DFT results

SnSi3C4 (space group P3m1), +3% biaxial strain in the (0001) plane | DFT (PBEsol) | volume 12.3 Å³ per atom
PbGe7 (space group P3m1), +2% uniaxial strain along [0001] | SevenNet-0 (machine-learned potential) | volume 26.4 Å³ per atom
Ag2FeCrF7 (space group Imma) | PBE+U | volume 14.3 Å³ per atom
ScTaSbP (space group P-6m2) | PET-OMat-S (machine-learned potential) | volume 20.0 Å³ per atom
cubic perovskite monostrontium ruthenate | WC | volume 11.9 Å³ per atom [measured: SrRuO3 (Pnma): volume = 12.08 Å³/atom (diffraction)]
zinc-blende CdTe (space group F-43m), -1.2% uniaxial strain along [110] | r2SCAN meta-GGA | volume 35.1 Å³ per atom [measured: unstrained CdTe (F-43m): volume = 34.01 Å³/atom (diffraction)]
Ti3Co3GeSi2 (space group P-62m) | DFT (PBE) | volume 13.3 Å³ per atom
HgHF (space group F-43m) | DFT (PBE) | volume 13.9 Å³ per atom